Simulation summary

Task: estimate the vdW-DF3-opt2 result for PbSc2Se4 (space group R-3m, No. 166).
Answer: energy of formation -1.33 eV per atom

Q: What does DFT (r2SCAN) give for Cd2GeSiP4 (space group I-4, No. 82)?
A: The net moment is 0.00 μB per atom.

Task: estimate the DFT (r2SCAN) result for V6SiC3 (space group P21/m, No. 11).
Answer: density 5.68 g/cm³, energy above competing phases 91 meV/atom, cohesive energy 6.10 eV/atom and states at Fermi level 0.54 per eV per atom

Task: estimate the hybrid DFT (HSE06) result for lanthanum(III) molybdate (La2Mo3O12) (space group C2/c, No. 15).
Answer: volume 15.3 Å³ per atom
Experimentally, it has a volume of 15.21 Å³/atom (diffraction).

Task: estimate the DFT (r2SCAN) result for the (111) surface of Ag2CdSnO4 (space group C2/m).
Answer: surface energy 0.69 J/m²

Task: estimate the DFT (r2SCAN) result for PrOs2 (space group P63/mmc, No. 194).
Answer: shear modulus 38 GPa and Young's modulus 106 GPa

Q: What does DFT (r2SCAN) give for Al2SiSe(211) (space group I-42d, No. 122)?
A: The surface energy is 0.85 J/m².

Q: What does r2SCAN+rVV10 give for CdIn4P4Se (space group R3m, No. 160)?
A: The energy of formation is -0.42 eV per atom.

Q: What does r2SCAN+rVV10 give for orthorhombic silicon diarsenide (without spin polarization)?
A: The shear modulus is 17.9 GPa and the Young's modulus is 43.5 GPa.

Task: estimate the r2SCAN+rVV10 result for V(OH)F(01-15) (space group R3m, No. 160) (remark: may be polar).
Answer: surface energy 0.92 J/m²

Q: What does Ziman's formula (on r2SCAN's electron-phonon coupling, with PBEsol's spin-orbit correction) give for zeta-Fe2N-type ditungsten carbide?
A: The rise of the phonon-limited resistivity with temperature at 300 K in r2SCAN, with any correction for spin-orbit coupling is 0.380 % per K.

Task: estimate the DFT (r2SCAN) result for Ag3Sn (space group P63/mmc).
Answer: shear modulus 25 GPa and Young's modulus 68 GPa
As measured, Ag3Sn (Pmmn) has a Young's modulus of 75 GPa (nanoindentation).

Q: What does r2SCAN+rVV10 give for LiInSb2 (space group Pca21, No. 29)?
A: The density is 5.35 g/cm³ and the cohesive energy is 2.76 eV/atom.

Q: What does DFT (r2SCAN) give for Co6Ni8CuGa (space group I4/mmm, No. 139)?
A: The energy of formation is -0.02 eV per atom.

Q: What does r2SCAN, from the optical spectrum give for Ba6NiIn2 (space group P21/c, No. 14) (wavelength: 633, thickness: 10)?
A: The plasma energy of the free electrons is 1.03 eV.

Q: What does DFT (r2SCAN) give for Ni8Pd (space group I4/mmm, No. 139)?
A: The shear modulus is 99 GPa and the Young's modulus is 257 GPa.